Within HSE06, a neutral Cr vacancy in CrAl7 (space group Fm-3m) (32-atom cell) is found to have an average DOS within approximately ±0.4 eV of the Fermi level of 0.315 states/eV per atom, a spin polarization near the Fermi level of 4.16 %, a total spin magnetic moment of the cell of 11.38 Bohr magnetons and a largest single-site spin moment (m_max) of 3.675 Bohr magnetons.
monoclinic C2 Nb2 Ti1(110) surface (space group C2/c) (13.3 Å film) was studied in HSE06, where its WF equals 3.5 eV.
monoclinic Cd1 Cu2 Se1 Sn1 Te3 (space group Cm) was studied in MACE-MPA-0 (machine-learned potential), where its formation energy equals -0.3 eV/atom.
monoclinic Ga1 N6 Sc3 Y2(100) surface (space group C2/m) (20.6 Å film) was studied in r²SCAN, where its conduction band minimum below the vacuum level equals 2.4 eV.
A (010) surface slab of As1 Ga2 P1 (about 14 Å thick ({11-20} on the underlying hexagonal axes)) was studied in HISS, where its valence band maximum below the vacuum level equals 5.5 eV.
Within LDA, a neutral missing tin atom (site 2 of 3) in tetragonal Sn3 Sr2 Zn5 (space group P4mm) (30-atom cell, from the pure elements) (remark: doubtful: it includes the strain energy of another functional's geometry) is found to have a defect formation energy of 1.4 eV.
tetragonal Ru1 V1 W1 (space group P4/nmm) was studied in PBEsol+DMFT, where its long-time d-shell moment in the paramagnet (maximum over sites) equals 0.122 Bohr magnetons, its largest instantaneous d-electron local moment equals 1.773 Bohr magnetons and its quasiparticle mass enhancement factor m*/m_b equals 1.175.
rhombohedral Ag1 In1 Se2 (space group R-3m) was studied in HSE06, where its computed maximum bandgap in the neighbourhood of the Fermi energy equals 0.214 eV and its computed occupied-unoccupied gap equals 0.214 eV. Experimentally, Ag1 In1 Se2 (I-42d) has a band gap of 1.2 eV (powder, optical band gap).
Within PET-OMat-S (machine-learned potential), a lanthanum substitutional on strontium (site 2 of 2) in trigonal As4 Cu4 Sr3 (space group P-3m1) (1 in 9) is found to have a substitution energy of -0.8 eV.
Ge7SbSi16 (space group Pm) (middle pair) was studied in r2SCAN+SOC, where its computed maximum bandgap in the neighbourhood of the Fermi energy equals 0.255 eV and its computed occupied-unoccupied gap equals 0.000 eV.
Within HISS, orthorhombic Fe3 N2(001) surface (space group Pnma) (5.5 Å film) is found to have a computed energy gap of 0.0 eV.
Within r2SCAN+rVV10, monoclinic S4 Sc1 Tl5 (space group C2/m) is found to have a mean atomic volume of 27 Å³/atom.
Within PBEsol, orthorhombic Cu5 Ni2 Pt1 (space group Pbam) is found to have an average DOS within approximately ±0.4 eV of the Fermi level of 0.837 states/eV per atom.
Within rev-vdW-DF2, Y2CI2 (space group R-3m) is found to have a mean atomic volume of 27 Å³/atom.
A germanium substitutional on niobium in wolframite InNbO4 (1 in 4) was studied in OFR2, where its computed maximum bandgap in the neighbourhood of the Fermi energy equals 3.012 eV and its computed occupied-unoccupied gap equals 0.000 eV.
monoclinic Ca1 O5 V2 (space group P2_1/m) was studied in BLYP, where its largest single-site spin moment (m_max) equals 0.924 Bohr magnetons.